Computed values

At the PBE+D3(BJ) level, In2SeS (P-3m1) shows an elastic constant C$_{13}$ of 13.95 GPa, an elastic constant C$_{33}$ of 40.20 GPa, an elastic constant C$_{44}$ of 9.92 GPa and a ν (Hill average) of 0.275.
At the PBE+D3(BJ) level, a neutral Se vacancy in W2S3Se (P3m1) (24-atom cell) shows a mean outward displacement of first-shell atoms from the defect site of -0.065 Å and a displacement d$_{max}$ of the most displaced host atom of 0.082 Å.
At the PET-OMat-S (machine-learned potential) level, a (11-20) slab of MnFeTe$_2$ (No. 164) (8.3 Å thick) shows a surface energy of 0.47 J/m².
At the DFT-PBEsol level, MgSnSb$_2$ (No. 160) shows a mean atomic volume of 34.3 A^3/atom.
At the PW91 level, $\mathrm{B_{C}}$ in CsCNS (No. 62) (site fraction 1/8) shows a net spin magnetization integrated over the cell of 1 μB and a maximum atom-resolved spin moment of 0.520 μB.
According to DFT-PBEsol, a (10-10) slab of Re$_2$N (No. 194) (9.8 Å thick) has an average DOS within approximately ±0.2 eV of the Fermi level of 0.541 states/eV per atom.
According to DFT-PBEsol, neutral $\mathrm{Se_{S}}$ in SnSSe (No. 74) (24-atom cell, chemical potentials of the pure elements) has a formation energy E$_f$ of 0.15 eV.
At the DFT-PBEsol level, Ca$_3$Ag$_3$P$_2$As (No. 189) shows a mean atomic volume of 19.7 A^3/atom.
According to DFT-PBEsol, Si$_3$GeSn$_2$ (No. 44) has a mean atomic volume of 24.9 A^3/atom.
At the DFT (LDA) level, Pt$_3$LiPd (No. 10) shows an average DOS within approximately ±0.4 eV of the Fermi level of 0.823 states/eV per atom.
At the DFT (r2SCAN) level, $\mathrm{Sb_{Ge}}$ in GeSiC$_2$ (No. 115) (site fraction 1/8) shows a unit cell dimension a of 3.168 Å, a c of 4.507 Å, an average of the 4 shortest interatomic distances from the doping site of 2.091 Å and a per-atom volume change ΔV/V$_0$ of 1.872 %.
At the RPBE level, the (11-20) surface of α-GeTe (R3m) (8.3 Å film) shows a theoretical minimum vertical band gap of 0.729 eV.
At the DFT (r2SCAN) level, ThAl2Pt (Cmcm) shows a heat of formation of -0.89 eV/atom.
As measured, bulk LuGa3 (Pm-3m) has a band gap of 0 eV (a metal, no gap). At the DFT-PBE level, a (111) slab of LuGa$_3$ (No. 221) (7.3 Å thick) shows a theoretical bandgap of 0.00 eV.
At the HSE03 level, K3NaTeSeO8 (P3m1) (remark: doubtful: it includes the strain energy of another functional's geometry) shows a ΔE$_{mix}$ vs. P-3m1 K$_3$NaSe$_2$O$_8$ and P-3m1 K$_3$NaTe$_2$O$_8$ of 5.375 meV atom⁻¹.
In experiments on BaS (Fm-3m), the optical gap is 3.88 eV (at an unstated temperature). At the DFT-PBE level, rock-salt barium sulfide (No. 225) shows a theoretical bandgap of 2.16 eV.
According to SevenNet-l3i5 (machine-learned potential), SrEuTi2O6 (Fm-3m) has a modulus of rigidity (Hill average) of 97.04 GPa, a polycrystalline Young's modulus (Hill) of 244.9 GPa, a largest normal-mode wavenumber at the simulation cell's Brillouin-zone center of 782.9 cm-1, a ν (Hill average) of 0.262, a polycrystalline longitudinal sound velocity of 7.169 km s⁻¹ and a S-wave velocity of the polycrystalline material of 4.071 km s⁻¹.
According to MACE-MPA-0 (machine-learned potential), neutral $\mathrm{V_{P}}$ (site 2 of 3) in a sheet of silicon phosphide (Si-rich limit, 36-atom supercell) has a formation energy E$_f$ of 1.14 eV.
When Te (P3121) is measured, the band gap is 0.34 eV (300 K). At the HSE06+D3(BJ) level, trigonal tellurium shows a theoretical minimum vertical band gap of 0.625 eV.
At the DFT-PBE level, Ti$_2$Al$_3$Si (No. 6) shows a theoretical bandgap of 0.00 eV.
According to PET-OMAD-S (machine-learned potential), a (010) slab of TiTaSi$_4$ (No. 11) (5.3 Å thick) has a surface energy of 1.84 J/m².
At the DFT-PBEsol level, a (10-10) slab of wurtzite aluminum phosphide (No. 186) (16.7 Å thick) shows an ionization potential (IP) of 5.70 eV.
According to AM05, a (100) slab of HZO (No. 65) (3.4 Å thick) has a theoretical bandgap of 0.00 eV.
At the LAK level, $\mathrm{Sn_{Ti}}$ in TiZrCN (No. 160) (14.3% Sn-doped) shows an average DOS within approximately ±0.4 eV of the Fermi level of 0.280 states/eV per atom.